First-principles data

Formula  Symmetry  Case  measured  Theory  Remark  Result
cubic Co-Ag compound Co$_7$Ag  Fm$\bar{3}$m  -  -  DFT-LDA  -  volume 10.8 Å³/atom
AlN  F-43m  -1.5% uniaxial strain along [111], other dimensions held  AlN (F-43m): smallest direct gap = 5.93 eV (film, spectroscopic ellipsometry)  sX-LDA  -  calculated smallest direct gap 5.224 eV
orthorhombic Au$_3$SnBiSb (gold tin bismuth antimonide)  Cmcm  -  -  HISS  -  calculated band gap 0.00 eV
Cu2InGaS4  I-4  -0.75% uniaxial strain along [110]  -  PET-OMAD-S (machine-learned potential)  without LO-TO splitting  top optical phonon 336 cm-1
LaHgSi  I41md  -  -  DFT (PBEsol)  without LO-TO splitting  top optical phonon 321 cm-1
rhombohedral Na$_2$Ga$_2$SSe$_3$  R3m  -  -  BEEF-vdW  -  density of states within about 0.2 eV of the Fermi level 1.094 states/eV per atom
tetragonal Ag$_2$LiAsTe$_4$  I$\bar{4}$  -  -  optB88-vdW  -  calculated band gap 0.00 eV
triclinic BiSe$_2$S$_3$F  P1  -  -  r2SCAN+D3(BJ)  doubtful: the gap is so narrow that the bands may be inverted  mean electron mass 0.61 m_e
rhombohedral KTlI$_2$ (potassium thallium iodide)  R3m  +4.5% axial strain along [11$\bar{2}$0] at fixed cross-section  -  SG4  -  calculated band gap 2.74 eV
BaPtIn5  P4/mmm  -  -  MACE-MPA-0 (machine-learned potential)  without LO-TO splitting  top optical phonon 137 cm-1
monoclinic Sc$_2$InAlN$_4$ (scandium indium aluminum nitride)  Pm  under biaxial strain of +0.5% in the (010) plane  -  HSE06 hybrid DFT  -  calculated band gap 2.90 eV
tetragonal Ag-Sn compound AgSn$_2$  I4/mcm  -  -  r2SCAN-L  -  volume 24.1 Å³/atom
tetragonal Ca-Mg-Cd compound Ca$_{10}$MgCd  I4/mmm  -  -  revTPSS  -  density of states within about 0.4 eV of the Fermi level 1.027 states/eV per atom
tetragonal Ti$_2$ZnGe (titanium zinc germanide)  P4/mmm  -  -  HSEsol  without LO-TO splitting  top optical phonon 348 cm-1
N2IBrCl2  P-1  -  -  PBEsol+D3(BJ)  -  mean electron mass 1.50 m_e
tetragonal W-Pt-Cu compound WPtCu  P4/nmm  under biaxial strain of -1% in the (110) plane  -  r2SCAN meta-GGA  -  lowest optical phonon at the zone centre (negative if imaginary) 50.90 cm⁻¹
Cu2AgC3N3S3  Cm  -  -  DFT (PBEsol)  -  energy of formation 0.20 eV/atom
monoclinic InAlO$_2$ (indium aluminum oxide)  Cm  -  -  rVV10  -  hole mass (harmonic mean over directions) 0.459 m_e
trigonal ZrW$_5$N$_6$ (zirconium tungsten nitride)  P$\bar{3}$m1  -  -  PET-OMAD-S (machine-learned potential)  -  lowest optical phonon at the zone centre (negative if imaginary) -173.8 cm⁻¹
SnHfO4  Pmmm  -  -  HISS  -  calculated band gap 5.09 eV
monoclinic CuAlW$_2$O$_8$ (copper aluminum tungsten oxide)  C2/c  -  -  HSE06 hybrid DFT  -  density 7.672 g/cm³; mean distance to the nearest neighbour 1.852 Å; lattice constant a 9.152 Å; lattice constant b 11.35 Å; lattice constant c 4.884 Å; β of the conventional cell 90.52 °
tetragonal Al$_5$P$_2$As$_3$  I$\bar{4}$m2  -  -  r2SCAN meta-GGA  -  volume 21.9 Å³/atom
tetragonal HfTiIr$_2$Zn$_2$Ga$_2$  P$\bar{4}$m2  -  -  PBEsol+DMFT  -  largest lasting moment of a d shell in the paramagnet 0.033 μB; largest instantaneous moment of a d shell 1.602 μB; mass enhancement of the quasiparticles 1.032
tetragonal Cs$_2$K$_2$Mg$_4$SbP$_3$  I4mm  fixed Cs$_2$K$_2$Mg$_4$SbAs$_3$ cell  -  r2SCANh  -  calculated band gap 1.97 eV